Simulation summary

## Pb2BiTe4 (R-3m)
r²SCAN+rVV10 results
average volume per atom: 35 Å³/atom

## NbS2ICl (Cm)
r²SCAN+rVV10 results
average volume per atom: 26 Å³/atom

## FeSb2O6 (P42/mnm)
r²SCAN results
average volume per atom: 11 Å³/atom

## Be₄CrV (No. 216)
r²SCAN results
average volume per atom: 10 Å³/atom

## URu2Sn (Fm-3m)
GGA-PBE results
average volume per atom: 18 Å³/atom

## Ba₂SF₂ (No. 164)
HSE results
average volume per atom: 25 Å³/atom

## Au₂MgSr (No. 225)
GGA-PBE results
average volume per atom: 24 Å³/atom

## TiLa₈P (No. 5)
r²SCAN results
average volume per atom: 33 Å³/atom

## FeOBr (No. 29)
r²SCAN+U results
average volume per atom: 23 Å³/atom

## YZn2 (P6/mmm)
r²SCAN results
average volume per atom: 20 Å³/atom

## VBa₂SeS₄ (No. 2)
r²SCAN+rVV10 results
average volume per atom: 28 Å³/atom

## FeCrP₂ (No. 31)
r²SCAN results
average volume per atom: 12 Å³/atom

## CaAc2Te2F4 (P-3m1)
HSE results
average volume per atom: 22 Å³/atom

## Sc(SO4)Cl (P4/nmm)
r²SCAN+rVV10 results
average volume per atom: 15 Å³/atom

## CoSc₂Si₂ (No. 12)
GGA-PBE results
average volume per atom: 16 Å³/atom

## Ag5CuPt2O8 (P2/m)
r²SCAN results
average volume per atom: 14 Å³/atom

## CrNiLiF₆ (No. 102)
GGA-PBE results
average volume per atom: 11 Å³/atom

## LuLiBr₄ (No. 13)
r²SCAN+rVV10 results
average volume per atom: 28 Å³/atom

## CsNbF6 (P63/mmc)
HSE results
average volume per atom: 30 Å³/atom
measured: CsNbF6 (R-3): volume = 18.22 Å³/atom (diffraction)

## YbOI (No. 129)
r²SCAN+rVV10 results
average volume per atom: 23 Å³/atom

## B32 ZnLi
GGA-PBE results
average volume per atom: 15 Å³/atom
measured: volume = 15.14 Å³/atom (diffraction)

## Ca3CrN3H (P63/m)
GGA-PBE results
average volume per atom: 14 Å³/atom

## ZnCu₂SiSe₄ (No. 121)
HSE06+D3 results
average volume per atom: 21 Å³/atom

## MgAlCrO4 (P4122)
r²SCAN+U results
average volume per atom: 10 Å³/atom